According to BLYP, AlAgPtRu2 in I4mm, No. 107 (uniaxial [110] strain of +4.5%) has a calculated band gap E$_g$ of 0.0 eV.
According to HSE06@PBE, ZnInGaTe$_4$ in C2 (-3% biaxial strain in the (001) plane) has a calculated band gap E$_g$ of 1.4 eV.
According to GW (G₀W₀@PBE), lithium niobate-type ZnGeO$_3$ has a calculated band gap E$_g$ of 3.6 eV.
At the HSE06@PBE level, BAlAsSb in R3m shows a calculated band gap E$_g$ of 1.3 eV.
According to B3LYP, HfGeSi4N8 in F-43m has a calculated band gap E$_g$ of 4.9 eV.
According to LDA, SnSiO4 in P-421m has a calculated band gap E$_g$ of 1.7 eV.
At the GGA-PBEsol level, KCoSe$_2$ in C2/c (remark: not the ground state) shows a calculated band gap E$_g$ of 0.0 eV.
According to HSE, ordered PbS$_{0.5}$Se$_{0.5}$ in R$\bar{3}$m (+4.5% biaxial strain in the (0001) plane, other dimensions held) has a calculated band gap E$_g$ of 0.8 eV. In experiments on unstrained PbS0.5Se0.5 (alloy, Fm-3m), the band gap is 0.33 eV (300 K).
At the GLLB-SC level, Pb$_3$ZrTi$_2$O$_9$ in Pmm2 shows a calculated band gap E$_g$ of 3.7 eV.
According to vdW-DF-cx, LiNi$_2$Si in P6$_3$/mmc has a calculated band gap E$_g$ of 0.0 eV.
At the r²SCAN level, HfPN3 in Amm2 shows a calculated band gap E$_g$ of 1.2 eV.
According to optB86b-vdW, α-SnO in P4/nmm (started as Cmce) (remark: doubtful: so small a gap may close between the k-points) has a calculated band gap E$_g$ of 0.1 eV. Measurements on SnO (P4/nmm) find a band gap of 0.7 eV (indirect, approximate).
According to LDA, Mn2HgCd in Fm-3m (+2.4% uniaxial strain along [111]) has a calculated band gap E$_g$ of 0.0 eV.
According to HSE, scheelite-type AgTcO$_4$ has a calculated band gap E$_g$ of 2.7 eV.
According to r²SCAN, Co$_2$NiCu$_2$ in P3m1 (+1.5% uniaxial strain along [0001]) has a calculated band gap E$_g$ of 0.0 eV.
According to GGA-PBE, HfWCN in R3m (at 15 GPa) has a calculated band gap E$_g$ of 0.0 eV.